PET-OMAD-S+D3(BJ) (machine-learned potential) gives monoclinic C6H8N2O3 (space group C2/c, No. 15) a mean atomic volume of 8.5 Å³/atom. Measurements on it find a volume of 9.15 Å³/atom (120 K, diffraction). SevenNet-l3i5 (machine-learned potential) gives orthorhombic Sn2PbBaO6 (space group Pmm2, No. 25) ((010) in-plane biaxial strain of -1.5%) a mean atomic volume of 14.2 Å³/atom. PET-OMat-S+D3(BJ) (machine-learned potential) predicts that orthorhombic CS2 (space group Pnma, No. 62) has a mean atomic volume of 25.9 Å³/atom. r2SCAN predicts that orthorhombic Al2In3N4As (space group Imm2, No. 44) has a mean atomic volume of 15.4 Å³/atom. HSE06 gives orthorhombic Ag4Ni (space group Immm, No. 71) a mean atomic volume of 16.2 Å³/atom. r2SCAN gives CrRh6Ag (space group P4/mmm) a mean atomic volume of 14.0 Å³/atom. HSE06 predicts that monoclinic Hg2MgS3 (space group Cm, No. 8) (Cm atomic arrangement) has a mean atomic volume of 24.9 Å³/atom. TPSS gives B2 W0.5Mo0.5 ((001) in-plane biaxial strain of +2%) a mean atomic volume of 16.1 Å³/atom. PET-MAD-S 1.6 (machine-learned potential) predicts that Pd3Ge (space group Pmmn) has a mean atomic volume of 14.8 Å³/atom. PBEsol predicts that trigonal Pt9FeMn2 (space group P-3m1, No. 164) has a mean atomic volume of 14.5 Å³/atom. r2SCAN gives tetragonal BiAg3Se4 (space group I-42m, No. 121) ((001) in-plane biaxial strain of +2.4%) a mean atomic volume of 28.5 Å³/atom. SevenNet-0 (machine-learned potential) predicts that orthorhombic CuLu2N3 (space group Immm, No. 71) has a mean atomic volume of 11.9 Å³/atom. LDA gives triclinic CuY3Se6 (space group P-1, No. 2) (uniaxial strain ε = +2% along [001]) a mean atomic volume of 23.4 Å³/atom. PET-OMat-S (machine-learned potential) predicts that monoclinic Sn3InPd2Ca2 (space group Cm, No. 8) has a mean atomic volume of 23.6 Å³/atom. r2SCAN predicts that Ti3Cr2 (space group R-3m) has a mean atomic volume of 14.5 Å³/atom. PBEsol predicts that tetragonal CrB (space group I41/amd, No. 141) has a mean atomic volume of 8.1 Å³/atom. Experimentally, CrB (Cmcm) has a volume of 8.55 Å³/atom (diffraction). PET-MAD-S 1.6 (machine-learned potential) predicts that monoclinic Sn3NbS5Se3 (space group Cm, No. 8) has a mean atomic volume of 25.0 Å³/atom. PET-OMAD-S (machine-learned potential) predicts that triclinic Ga4AlNP4 (space group P1, No. 1) has a mean atomic volume of 17.9 Å³/atom. rev-vdW-DF2 gives monoclinic ordered Ta0.5Nb0.5S2 (space group Cm, No. 8) a mean atomic volume of 19.2 Å³/atom. PBEsol predicts that VO2(R) (uniaxial strain ε = -0.75% along [110]) has a mean atomic volume of 9.6 Å³/atom. In experiments on unstrained VO2 (P42/mnm), the volume is 9.77 Å³/atom (diffraction). rigid-ion Morse (force field) gives rhombohedral NiBa3O4 (space group R-3c, No. 167) ((0001) in-plane biaxial strain of -0.5%) a mean atomic volume of 18.8 Å³/atom. PBEsol predicts that rhombohedral Fe6B3N2 (space group R-3m, No. 166) (under 6 GPa) has a mean atomic volume of 9.1 Å³/atom. r2SCAN+D3(BJ) predicts that Nb2WTiO8 (space group Cmmm) has a mean atomic volume of 11.2 Å³/atom. rVV10 gives triclinic C6H4ClBi3 (space group P-1, No. 2) a mean atomic volume of 17.1 Å³/atom. PBEsol predicts that rhombohedral ZrTiCN (space group R3m, No. 160) has a mean atomic volume of 10.9 Å³/atom. r2SCAN gives NaHoS2 (space group R-3m) (remark: not the ground state) a mean atomic volume of 22.4 Å³/atom. Experimentally, it has a volume of 22.39 Å³/atom (293 K, diffraction). PBEsol predicts that orthorhombic Ni5CoFe2 (space group Pmmm, No. 47) has a mean atomic volume of 10.6 Å³/atom. EAM (force field) gives tetragonal AgNiTi4 (space group P4/mmm, No. 123) ((110) in-plane biaxial strain of -2%) a mean atomic volume of 16.4 Å³/atom. HSE06 predicts that NaLiRaSnSe4 (space group I-4) (-2.4% biaxial strain in the (001) plane) has a mean atomic volume of 28.8 Å³/atom. HSE06 gives La2Zr2O7 (space group Fd-3m) (-1.2% biaxial strain in the (111) plane) a mean atomic volume of 14.0 Å³/atom. Experimentally, unstrained La2Zr2O7 (Fd-3m) has a volume of 14.35 Å³/atom (diffraction). r2SCAN predicts that tetragonal CdBa2N2 (space group I4/mmm, No. 139) (uniaxial strain ε = +0.5% along [110]) has a mean atomic volume of 24.2 Å³/atom. r2SCAN gives tetragonal Ga5InAg (space group P4/mmm, No. 123) ((110) in-plane biaxial strain of +1.2%) a mean atomic volume of 19.8 Å³/atom.